First-principles data

PET-OMat-S (machine-learned potential) predicts that Pd3Cd2 (I4/mmm, no. 139) has a volume of 17 Å³ per atom.
r²SCAN+D3(BJ) predicts that ZrTiPt2Si2 (P-4m2) (-2.4% biaxial strain in the (100) plane) has a volume of 17 Å³ per atom.
Measurements on TiNBr (Pmmn) find a volume of 18.26 Å³/atom (diffraction). SCAN+rVV10 predicts that TiNBr (R-3m, no. 166) has a volume of 16 Å³ per atom.
In the lab, SeOF2 (Pca21) at ambient pressure shows a volume of 16.44 Å³/atom (diffraction). PET-OMAD-S+D3(BJ) (machine-learned potential) gives SeOF2 (Pca21, no. 29) (at 4 GPa) a volume of 13 Å³ per atom.
r²SCAN predicts that Sc3Zr2TiCo6 (Cmmm) (+1.2% biaxial strain in the (001) plane) (remark: doubtful) has a volume of 16 Å³ per atom.
Experimentally, AgGaS2 (I-42d) has a volume of 21.15 Å³/atom (diffraction). PET-MAD-S 1.6 (machine-learned potential) predicts that chalcopyrite AgGaS2 (I-42d) has a volume of 22 Å³ per atom.
optB88-vdW gives K2WO2F4 (C2/m, no. 12) a volume of 15 Å³ per atom.
PET-OMat-S (machine-learned potential) predicts that Ag2SnS2Se (Cmc21, no. 36) has a volume of 26 Å³ per atom.
r²SCAN predicts that NiAuSn4 (P4/mmm, no. 123) has a volume of 23 Å³ per atom.
AM05 gives ScAuO2 (R-3m, no. 166) ((0001) in-plane biaxial strain of +2%) a volume of 14 Å³ per atom.
PET-MAD-S 1.6 (machine-learned potential) predicts that PbZn3S2Se2 (Pm) has a volume of 24 Å³ per atom.
TM gives CsLaHgBr6 (P312, no. 149) (at 1 GPa) a volume of 38 Å³ per atom.
BEEF-vdW predicts that Y2Sc2AlN5 (R3m, no. 160) has a volume of 12 Å³ per atom.
PBEsol predicts that BaMgCd (P-6m2, no. 187) has a volume of 32 Å³ per atom.
Stillinger-Weber (force field) predicts that Cd8S3SeTe4 (P3m1) has a volume of 30 Å³ per atom.
r²SCAN predicts that Mg4TaNbN6 (Cm, no. 8) ((100) in-plane biaxial strain of +0.8%) has a volume of 13 Å³ per atom.